PET-MAD-S 1.6 (machine-learned potential) gives trigonal Au1 Cu1 Sn2 (#164) (uniaxially strained by -3% along [1-100]) a mean atomic volume of 20.5 A^3/atom.
PET-OMat-S (machine-learned potential) gives tetragonal Al2 As1 In1 P2 (#119) a mean atomic volume of 23.5 A^3/atom.
Experiment gives HgIn2Te4 (I-4) a volume of 33.81 Å³/atom (diffraction). r2SCAN meta-GGA predicts that defect chalcopyrite HgIn2Te4 has a mean atomic volume of 36.3 A^3/atom.
DFT (PBEsol) gives orthorhombic Al2 Cd1 Se2 Te2 (#40) (C2 configuration, 50% heteroatomic pairs) a mean atomic volume of 28.7 A^3/atom.
In the lab, CsCuCl3 (P6122) shows a volume of 26.94 Å³/atom (diffraction). PET-OMat-S (machine-learned potential) predicts that CsCuCl3 (Pm-3m) has a mean atomic volume of 24.7 A^3/atom.
When BN (F-43m) is measured, the volume is 5.91 Å³/atom (diffraction). DFT-LDA gives wurtzite boron nitride a mean atomic volume of 5.8 A^3/atom.
PBE+U gives monoclinic Cs2 O4 Tl1 V1 (#11) a mean atomic volume of 24.2 A^3/atom.
SevenNet-l3i5 (machine-learned potential) predicts that CoNi2Pt (P2/m) has a mean atomic volume of 12.2 A^3/atom.
In the lab, unstrained TiO2 (P42/mnm) shows a volume of 10.41 Å³/atom (diffraction). DFT (PBE) predicts that rutile (titanium dioxide) (uniaxially strained by -1.2% along [001]) has a mean atomic volume of 10.6 A^3/atom.
MACE-MPA-0 (machine-learned potential) predicts that ScTaO4 (P-4m2) has a mean atomic volume of 10.8 A^3/atom.
BLYP predicts that rhombohedral Ca1 Mg1 O1 S1 (#160) (remark: doubtful: the cell's symmetry or starting geometry may have kept it from a lower structure) has a mean atomic volume of 16.7 A^3/atom.
PBE+D3(BJ) predicts that monoclinic Hf3 S1 Se3 Te4 Zr1 (#8) (uniaxially strained by +1.6% along [010]) has a mean atomic volume of 26.6 A^3/atom.
r2SCAN meta-GGA gives tetragonal Pb1 Sc1 Y1 (#139) ((001) plane strained biaxially by -0.75%) a mean atomic volume of 26.9 A^3/atom.
SevenNet-0 (machine-learned potential) predicts that La2YAl3O9 (Cmmm) has a mean atomic volume of 10.8 A^3/atom.
DFT-LDA gives MgHgS2 (R3m) (+3% biaxial strain in the (0001) plane) a mean atomic volume of 23.9 A^3/atom.
When unstrained MoP (P-6m2) is measured, the volume is 14.35 Å³/atom (diffraction). DFT-LDA gives WC-type molybdenum phosphide (uniaxially strained by -3% along [11-20]) a mean atomic volume of 13.8 A^3/atom.